LDA predicts that Ti2MnFePd2Al2 [P-4m2] has an E_form of -0.6 eV atom⁻¹.
AM05 gives Ge2W [I4/mmm] an electronic density of states near the Fermi level (within about 0.2 eV) of 0.274 states/eV per atom and a mean carrier speed at the Fermi energy of 4.561 10⁵ m/s.
In the lab, PbO (P4/nmm) shows a volume of 19.83 Å³/atom (295 K, diffraction). revTPSS predicts that PbO [Fm-3m] has a volume of 17 A^3/atom.
PBEsol+D3(BJ) gives La2AgAuO4 [P-1] (-1% [010] uniaxial strain) an average electron effective mass of 0.62 m₀.
r²SCAN gives Cr2ZnN [P63/mmc] an electronic density of states near the Fermi level (within about 0.2 eV) of 0.681 states/eV per atom.
WC gives TiMoAl6 [C2/m] an electronic density of states near the Fermi level (within about 0.2 eV) of 0.246 states/eV per atom.
optB86b-vdW+U predicts that Mn2HfTeO8 [Cmmm] (alternating spin-up and spin-down (001) planes) has a maximum spin magnetic moment on a single atom of 3.821 Bohr magnetons.
GGA-PBEsol gives Cs4Pd2Te3Se [Pm] a volume of 35 A^3/atom.